DFT results

At the PET-OMat-S+D3(BJ) (machine-learned potential) level, tetragonal lead(II) oxide shows a V/N of 20 Å³ per atom. In experiments on it, the volume is 19.83 Å³/atom (295 K, diffraction). At the r2SCAN meta-GGA level, FeSi-type AuBe shows a V/N of 13 Å³ per atom. In the lab, AuBe (P213) shows a volume of 12.71 Å³/atom (diffraction).